Calculated properties

With PBEsol, we obtain for CuMnCr10 [No. 12] a calculated band gap of 0.00 eV.
Calculations on cinnabar HgTe with M08-SO yield a calculated band gap of 2.47 eV. Measurements on HgTe (zincblende, F-43m) find a band gap of 0.0 eV (298 K, zero-gap, direct).
Calculations on SrH2CaO2BrCl [Cm] with evGW0@r2SCAN yield a calculated band gap of 7.61 eV.
With HSE06, we obtain for In3AlN2PAs [No. 6] a calculated band gap of 0.00 eV.
With HSEsol, we obtain for GaAg2YSi [No. 63] a calculated band gap of 0.00 eV.
Calculations on Ru2ZrSi [No. 225] (-2% axial strain in the [001] direction) with WC (remark: doubtful: the gap is so narrow that the bands may be crossed or inverted) yield a calculated band gap of 0.06 eV.
Calculations on VCu2NaSe4 [No. 111] (using the AgCu2VSe4 cell parameters) with r2SCAN+SOC yield a calculated band gap of 0.95 eV.
Calculations on ZnBeGe2Sb4 [No. 82] with HSE06 yield a calculated band gap of 0.65 eV.
With r2SCAN0, we obtain for In4PAs2Sb [P-42m] (remark: doubtful: the run may have ended in a false, metastable or unconverged electronic or spin state) a calculated band gap of 0.22 eV.
Calculations on Fe2NaIO6 [No. 146] with HSE06 yield a calculated band gap of 3.33 eV.
Calculations on Ca2AgInTe4 [I-42m] with r2SCAN yield a calculated band gap of 1.64 eV.
With r2SCAN, we obtain for ordered Na0.5Li0.5CdI3 [No. 8] a calculated band gap of 2.81 eV.
Calculations on CsCl-type CsBr with WC yield a calculated band gap of 4.25 eV. When CsBr (Pm-3m) is measured, the band gap is 7.3 eV.
Calculations on Co2La2O3S2 [No. 139] with PBEsol (remark: not the ground state) yield a calculated band gap of 0.00 eV.
With SOGGA11-X, we obtain for anatase-type ZrO2 [I41/amd] a calculated band gap of 7.80 eV. Measurements on ZrO2 (phase not stated) find a band gap of 5.8 eV.
Calculations on AlHg2AgTe4 [No. 121] (at 1.5 GPa) with HSE06 yield a calculated band gap of 1.02 eV.